{"formula": "tetragonal Cs2SnCl3Br(100) slab", "sg": "#107", "case": "8.2 Å film", "xc": "HSE", "E_vac − E_VBM [eV]": 5.11}
{"formula": "trigonal TiSnPt2Se8", "sg": "#156", "xc": "GFN1-xTB (tight binding)", "remark": "doubtful: it relaxed to a cell whose proportions differ from the given one's by over 8%", "N(E) within ~0.4 eV of E_F [states/eV per atom]": 0.808}
{"formula": "rhombohedral V3Mn2Al2", "sg": "#166", "case": "neutral Al vacancy, 28-atom cell", "xc": "r²SCAN", "remark": "doubtful: the cells may be in different spin or electronic states, so their differences needn't come from the stated change", "spin polarization around the Fermi energy [%]": 22.06, "cell spin magnetic moment [Bohr magnetons]": 8.915}
{"formula": "cubic Sr2ZrTaO6", "sg": "#225", "xc": "r²SCAN", "ν_H": 0.295, "polycrystalline longitudinal sound velocity [km/s]": 6.698, "polycrystalline transverse sound velocity [km/s]": 3.614, "Debye characteristic temperature from elastic data [K]": 502.2}
{"formula": "monoclinic Hf3S2SeTe3", "sg": "#8", "xc": "r²SCAN", "N(E) within ~0.4 eV of E_F [states/eV per atom]": 0.133}
{"formula": "WReS4", "case": "2D form", "xc": "HSE", "CBM depth below vacuum [eV]": 5.64}
{"formula": "LaPtGa2Al", "sg": "Imm2", "case": "(100) surface, 8.5 Å film", "xc": "r2SCAN+SOC", "remark": "doubtful: it includes the strain energy of another functional's geometry", "E_surf [J m-2]": 1.32}
{"formula": "rhombohedral CrSiTe3", "sg": "#148", "experiment": "saturation moment per atom 0.56 μB (single crystal, 2 K, vibrating sample magnetometry)", "xc": "r2SCAN+D3(BJ)", "net magnetization [Bohr magnetons per atom]": 0.60}